Simulation summary

[GGA-PBEsol] MgZn₅O₆ (P3m1), +3% strain applied along the [11̄00] axis: strain energy = 3.881 meV per atom, longitudinal stress in uniaxial tension (+) or compression (−) = 3.649 GPa
[r²SCAN+rVV10] Si3C2Ge (Cm), +1.5% biaxial strain in the (001) plane: density of electronic states g(E) within roughly 0.4 eV on either side of the Fermi level = 0.094 states/eV per atom
[r²SCAN] AgBiO₂ (P6₃/mmc): calculated lowest direct bandgap = 1.942 eV
[PET-MAD-S 1.6 (machine-learned potential)] CsPbI2Br (P4/mmm), at 2 GPa: cell volume per atom = 44 A^3/atom [experiment: CsPbI2Br (P21/m) at ambient pressure: volume = 48.16 Å³/atom (295 K, diffraction)]
[LDA] FeSbS4 (Cm), +2.25% shear strain between [010] and [001]: net magnetization = 0.0 Bohr magnetons per atom
[LAK] AuAg₂Sn₃ (Fmm2): calculated bandgap energy = 0.0 eV
[MACE-MPA-0+D3(BJ) (machine-learned potential)] InGa4P3As2 (R3m) (remark: without LO-TO splitting): top zone-centre optical mode = 369 cm⁻¹
[GGA-PBEsol] Ta2Nb2CN3 (P3m1), +1% biaxial strain in the (0001) plane: density of electronic states g(E) within roughly 0.2 eV on either side of the Fermi level = 0.267 states/eV per atom